compound, space group, system, functional, remark, result, experiment
TaNbC2 (tantalum niobium carbide), P-6m2, -, GGA-PBE, -, N(E) within ~0.2 eV of EF 0.394 states/eV per atom; arithmetic mean of the Voigt and Reuss shear moduli 141.1 GPa; polycrystalline Young's modulus (Hill) 367.4 GPa; stiffness matrix element C11 572.4 GPa; stiffness matrix element C12 184.6 GPa; stiffness matrix element C13 169.0 GPa, -
SrMg intermetallic, Cmmm, -, LDA, -, N(E) within ~0.4 eV of EF 0.808 states/eV per atom, -
CdZnCl4 (cadmium zinc chloride), C2/m, -, RPBE+D3, doubtful, mh* (harmonic average over directions) 1.408 m0, -
B11 TiAg, -, "(110) slab, 8.1-Å-thick slab", r²SCAN, -, work function Φ 3.97 eV, -
NbWGe2Si2, Amm2, "(010) slab, 7.0-Å-thick slab", GGA-PBEsol, doubtful: it includes the strain energy of another functional's geometry, specific surface energy 2.11 J/m², -
EuSrAsI, R3m, -, HSE, -, total magnetic moment per atom 1.75 Bohr magnetons per atom, -
Fe, Fm-3m, "(001) slab, 3.4-Å-thick slab", GGA-PBE, doubtful, total magnetic moment per atom 2.74 Bohr magnetons per atom, -
MgSnAs2 (magnesium tin arsenide), R3m, "neutral arsenic vacancy (next to 3 Mg and 1 Sn), 28-atom simulation cell, with respect to the elemental phases", GGA-PBE, -, formation energy E_f 1.03 eV, -
Al3GaP4 (aluminum gallium phosphide), P-43m, -, GGA-PBE, -, V/N 20.9 A^3/atom, -
Si3Ge2C3, Fmm2, -, SCAN, -, ΔEf 0.29 eV/atom, -
AlInS3 (aluminum indium sulfide), R3c, -, WC, -, B0 87 GPa, -
Pb3Sn2SeTe4, I4mm, "(100) slab, 8.9-Å-thick slab", GGA-PBEsol, -, ionisation energy 4.54 eV, -
ZrSnSe4, P-3m1, "neutral Sn-on-Zr antisite, 24-atom cell", LDA, -, calculated electronic gap between occupied and empty levels 0.000 eV, -
HfSn3S8 (hafnium tin sulfide), P-3m1, "nanosheet, 3L", rVV10, -, ionisation energy 6.72 eV, -
scheelite-type NaReO4, -, "oxygen-site nitrogen, with 6.25% nitrogen", GGA-PBEsol, -, net spin magnetic moment per cell 1 Bohr magnetons; highest spin moment of any atom 0.453 Bohr magnetons, -
high-temperature clinoenstatite (MgSiO3), C2/c, "(001) slab, 9.8-Å-thick slab", MACE-MPA-0+D3(BJ) (machine-learned potential), -, specific surface energy 1.33 J/m², -
Hg4SnGeSe8, C2, -, HSE, -, calculated bandgap 1.07 eV, -
HfCl4 (hafnium chloride), P2/c, -, HSE06@PBE, -, calculated bandgap 5.45 eV, -
Pd3AuInSn, P3m1, "neutral In vacancy, 36-atom cell, from the pure elements", GGA-PBE, -, formation energy E_f 1.66 eV, -
NbSiAs, P4/nmm, "(100) slab, 13.9-Å-thick slab", GGA-PBE, -, work function Φ 4.40 eV, -
Cd3HgZnSe5, Cm, -, PET-OMat-S (machine-learned potential), -, V/N 28.7 A^3/atom, -
Sc2GaAlN4, P4/mmm, "(110) surface, 6.5 Å film", SCAN, -, electron affinity (EA) 3.34 eV, -
Sc3In2N5, Immm, "neutral In-on-Sc antisite (site 2 of 2), 30-atom cell", B3LYP+D3(BJ), -, calculated maximum bandgap in the neighbourhood of the Fermi energy 2.933 eV; calculated electronic gap between occupied and empty levels 2.933 eV, -
delafossite AgAlO2, R-3m, -, r²SCAN, -, calculated bandgap 1.78 eV, "band gap = 3.2 eV (3-layer polytype, powder, diffuse reflectance)"